DFT results

crystal & space group & case & method & atomic volume [Å^3/atom] & experiment \\
\hline
TlAu$_2$BiCl$_6$ & No. 148 & - & r2SCAN & 30.5 & - \\
Sc$_3$GaO & No. 47 & - & r2SCAN & 16.8 & - \\
Co$_2$Ni$_3$ & No. 71 & - & PBEsol & 10.4 & - \\
Sr$_2$AgAuBi$_2$ & No. 115 & uniaxially strained by +1% along [100] & PBEsol & 29.5 & - \\
La$_3$TiO$_4$Cl$_5$ & No. 62 & under biaxial strain of -1% in the (100) plane & r2SCAN+D3(BJ) & 19.0 & - \\
La$_4$AgPdSn$_8$ & No. 8 & - & PBEsol & 26.6 & - \\
polonium & No. 154 & - & HSE06 & 38.2 & Po (Pm-3m): volume 37.43 Å³/atom (283 K, diffraction) \\
L11 PtCu & R-3m & -1% uniaxial strain along [11-20] & LDA & 13.1 & - \\